DFT results

At the HSE06 level, TaScO4 [P-4m2] shows a theoretical minimum direct band gap of 4.347 eV. According to GW (G₀W₀@PBE), Ga4Se3S [P3m1] has a theoretical minimum direct band gap of 1.787 eV. At the GLLB-SC level, rock-salt AgCl [Fm-3m] (-2% biaxial strain in the (111) plane) shows a theoretical minimum direct band gap of 4.076 eV. In experiments on unstrained AgCl (Fm-3m), the smallest direct gap is 5.15 eV (single crystal, direct transition at zone centre). At the r2SCAN level, BeZnSTe [Cm] (+0.8% biaxial strain in the (001) plane) shows a theoretical minimum direct band gap of 2.285 eV. At the HSE06@PBE level, a sheet of Hf4Se3S5 shows a theoretical minimum direct band gap of 1.516 eV. According to HSE06, zinc blende InP [F-43m] (+1% uniaxial deformation along [111]) has a theoretical minimum direct band gap of 1.220 eV. Experimentally, unstrained InP (sphalerite, F-43m) has a band gap of 1.35 eV (at Γ). According to LDA, PbAlS2F [P4/mmm] (remark: doubtful: the gap is so narrow that the bands may be crossed or inverted) has a theoretical minimum direct band gap of 0.751 eV. According to HSE06@PBE, SnGeP2 [R3m] has a theoretical minimum direct band gap of 1.521 eV. According to GW (G₀W₀@LDA), rutile HfO2 has a theoretical minimum direct band gap of 5.899 eV. Experimentally, HfO2 (monoclinic, P21/c) has a smallest direct gap of 5.61 eV (powder, 300 K, diffuse reflectance). According to HSE06@PBE, CSi2O6 [C2] has a theoretical minimum direct band gap of 8.435 eV. According to r2SCAN, ScInO3 [C2/m] (in the unit cell of InGaO3) has a theoretical minimum direct band gap of 4.176 eV. According to HSEsol, Ga3Sc2YN6 [P3m1] has a theoretical minimum direct band gap of 2.363 eV.